## Sc$_3$Pt$_2$Ga$_3$, thin (10-10)-oriented layer, approximately 12 Å thick, indexed in the ordered unit cell, with Pd on the outermost Pt sites
DFT-HSE06 results
calculated bandgap energy: 0.00 eV

## Sr$_2$MnPt$_3$Si$_4$ (space group C222), palladium substitutional on platinum (Pd$_\text{Pt}$) (4-fold site), 1-in-9 replacement
optB86b-vdW results
remark: doubtful: it includes the strain energy of another functional's geometry
substitutional energy: 0.50 eV

## LiCu$_6$Al (space group Amm2)
DFT-r2SCAN results
electronic density of states near the Fermi level (within about 0.4 eV): 0.252 states/eV per atom

## monoclinic sodium nickel oxide
DFT-r2SCAN results
a: 5.325 angstrom
b lattice parameter: 2.828 angstrom
unit-cell parameter c: 5.537 angstrom
ρ: 4.843 g/cm3
mean distance to the closest neighbouring atom: 2.001 angstrom
conventional-cell β: 110.8 deg
lab value: a = 5.321, b = 2.844, c = 5.582 Å (powder diffraction, on the paper's own axes), density = 4.72 g/cm³ (monoclinic low-temperature form)

## (001)-oriented ZrPtGa$_2$ surface (space group Pnma), t$_{film}$ = 4.9 Å
DFT-HSE06 results
work function φ: 4.42 eV

## BaAs2P (space group C2/m), S substituting for P, 1 in 8
optB88-vdW results
remark: doubtful: it includes the strain energy of another functional's geometry
substitutional energy: 0.41 eV

## (10-11)-oriented hexagonal close-packed nickel surface, t$_{film}$ = 3.7 Å
DFT-PBEsol results
surface energy: 2.40 J/m2
lab value: Ni (Fm-3m): mean surface energy = 2.3 J/m²

## TiVSi4 (space group C2/m), (001) surface, 7.1 Å film
DFT-PBEsol results
surface energy: 1.57 J/m2